Computed values

Al2Si2TeSe (space group P2/m); DFT-LDA (remark: doubtful: it includes the strain energy of another functional's geometry); ΔH_mix relative to AlSiTe (R-3m) and AlSiSe (R-3m): 1.409 meV per atom
potassium hexabromoiridate (space group Fm-3m); HSE06 hybrid DFT (remark: doubtful: it includes the strain energy of another functional's geometry); ΔE_f: -1.1 eV per atom
Mg7Sn (space group I4/mmm); DFT (PBEsol); C33: 73.64 GPa; C44: 22.11 GPa; isotropic Poisson ratio (VRH): 0.261; polycrystalline longitudinal sound velocity: 5.165 km/s; transverse sound velocity v_t of the polycrystalline aggregate: 2.938 km/s; Debye characteristic temperature from elastic data: 344.8 K
Ti5Ru4Al (space group P4/mmm), (101) surface, 12.0 Å film; vdW-DF3-opt2; work function φ: 4.1 eV
S2Se2SnV (space group P2/m), atomically thin sheet, 2 monolayers; MS0; work function φ: 5.7 eV
distrontium divanadate (space group C2/m), Nb-for-vanadium substitution, site fraction 1/6; LDA+U; calculated largest E_g near the Fermi energy: 3.611 eV; calculated occupied-unoccupied gap: 3.611 eV [experiment: undoped Sr2V2O7 (P-1): band gap 2.97 eV (powder, UV-visible absorption edge)]
ordered LaZnSi0.5Ge0.5 (space group C2/m); PET-OMAD-S (machine-learned potential); compression modulus: 74 GPa
manganese disilicide (space group I4/mmm), (001)-oriented surface, 3.7 Å thick film; r2SCAN meta-GGA; magnetic moment: 1.1 μB/atom
Hf2NiPtSi2 (space group R3m), (11-20)-oriented surface, 4.2 Å thick film; DFT-LDA; electron affinity (EA): 4.1 eV
BaF8Mo2 (space group Immm), (010)-oriented surface, 12.5 Å thick film; r2SCAN meta-GGA (remark: not the ground state); electron affinity (EA): 3.5 eV
ordered Hf0.75Ti0.25Se1.25Te0.75 (space group P3m1); PBEsol+DMFT; highest long-lived on-site d-electron moment in the paramagnetic (PM) phase: 0.100 Bohr magnetons; maximum instantaneous local moment of a d shell: 1.500 Bohr magnetons
CoFe2Ni2 (space group R-3m), (10-11)-oriented surface, 8.6 Å thick film; DFT (PBEsol); average DOS within approximately ±0.2 eV of the Fermi level: 1.073 states/eV per atom; spin polarization ratio near the Fermi energy: -62.26 %; maximum spin magnetic moment on a single atom: 2.843 Bohr magnetons